First-principles data

[PBE] Cu2As2O7 (space group C2), -2% biaxial strain in the (100) plane (remark: not the ground state): longest As–neighbour distance in the first coordination sphere = 1.765 Å, lattice strain perpendicular to the (100) planes = 1.402 %
[PBEsol] NiCo2Se4 (space group Fd-3m), -1% biaxial strain in the (001) plane: cell volume per atom = 16.2 Å³/atom
[optB88-vdW] rhombohedral AsBiSe2Te (space group R3m) (remark: doubtful: it includes the strain energy of another functional's geometry): formation energy = -0.17 eV atom⁻¹
[HSE06] BaSrTi2O6 (space group Cm): calculated energy band gap = 3.51 eV [expt.: Ba0.5Sr0.5TiO3 (alloy, Pm-3m): optical gap 3.05 eV (film, spin-coated at 5500 rpm on Si, annealed at 850 C, Tauc plot from reflectance)]
[rVV10] fluorite-type PtAl2 (space group Fm-3m), +2% biaxial strain in the (001) plane: electronic DOS in a window of about ±0.2 eV centered on the Fermi energy = 0.401 states/eV per atom, mean Fermi velocity ⟨v_F⟩ = 9.743 10⁵ m/s
[LDA] tetragonal SnTiSr2O6 (space group I4/m), at 2 GPa: cell volume per atom = 12.1 Å³/atom
[rev-vdW-DF2] orthorhombic ordered W0.5Mo0.5O3 (space group Imma), at 4.5 GPa: cell volume per atom = 13.7 Å³/atom
[PBEsol] rhombohedral CsIF2 (space group R-3m): lattice constant a = 5.987 Å, length of lattice vector c = 10.18 Å, ρ_calc = 4.693 g/cm^3, average nearest-neighbor distance = 2.325 Å
[PBEsol] monoclinic GePb3C3Sn (space group Pm), +1% biaxial strain in the (100) plane: lattice constant a = 6.784 Å, unit cell dimension b = 3.806 Å, length of lattice vector c = 6.912 Å, ρ_calc = 8.393 g/cm^3, average nearest-neighbor distance = 2.312 Å, minimum first-shell distance around Pb = 2.262 Å
[PBE] cubic FeNaCs2F6 (space group Fm-3m): maximum spin magnetic moment on a single atom = 4.181 μ_B
[RPBE] rhombohedral KAsF6 (space group R-3), on the lattice of RbAsF6: calculated direct gap E_g,dir = 5.215 eV
[MACE-MPA-0 (machine-learned potential)] tetragonal V2MgCaP4 (space group P4/mmm) (remark: without LO-TO splitting): highest-frequency Γ mode without LO–TO splitting = 429 1/cm
[PBEsol] tetragonal CoFeLa2Si2 (space group P-4m2), -2.25% biaxial strain in the (001) plane, other dimensions held (remark: doubtful: the average over energy may be far from the value at the Fermi level itself, and can even change the other way): electronic DOS in a window of about ±0.2 eV centered on the Fermi energy = 0.461 states/eV per atom
[HSE06@PBE] fluorite-type SiO2: calculated energy band gap = 3.30 eV [expt.: SiO2 (α-quartz, P3121): band gap 8.9 eV]
[CHGNet 0.3.0+D3(BJ) (machine-learned potential)] rhombohedral TiBaO3, -0.8% biaxial strain in the (10-10) plane (remark: without LO-TO splitting): highest-frequency Γ mode without LO–TO splitting = 513 1/cm [expt.: unstrained TiBaO3 (R3m): highest zone-centre phonon 522 cm⁻¹ (single crystal, Raman scattering)]
[PBE] tetragonal Hf2CaSrO6 (space group P4/mmm): m_e* = 0.48 m_e
[MACE-MPA-0 (machine-learned potential)] tetragonal Ta2Si (space group I4/mcm), +2% biaxial strain in the (100) plane, other dimensions held (remark: without LO-TO splitting): highest-frequency Γ mode without LO–TO splitting = 335 1/cm
[PBE] TiO2(B) (space group C2/m): cell volume per atom = 12.2 Å³/atom [expt.: TiO2 (P42/mnm): volume 10.41 Å³/atom (diffraction)]
[PBEsol] Li4Sr (space group P63/mmc), +2.4% uniaxial strain along [0001]: electronic DOS in a window of about ±0.4 eV centered on the Fermi energy = 0.642 states/eV per atom
[PET-OMat-S (machine-learned potential)] hexagonal Nb2CPb (space group P6_3/mmc): bulk modulus B = 131 GPa
[PBE] rock-salt AgCl, +2.4% biaxial strain in the (111) plane, other dimensions held (remark: doubtful): directionally averaged hole effective mass (harmonic mean) = 0.773 m_e
[SCAN] hexagonal CdSe: cell volume per atom = 28.8 Å³/atom [expt.: volume 28.05 Å³/atom (diffraction)]
[r2SCAN] hcp Mg (space group P63/mmc): electronic DOS in a window of about ±0.2 eV centered on the Fermi energy = 0.334 states/eV per atom
[GLLB-SC] 2H-WSe2, -1% biaxial strain in the (0001) plane (remark: doubtful): directionally averaged hole effective mass (harmonic mean) = 0.885 m_e [expt.: WSe2 (monolayer, P63/mmc): hole mass 0.45 m_e (monolayer, temperature dependence of Shubnikov-de Haas oscillation amplitude)]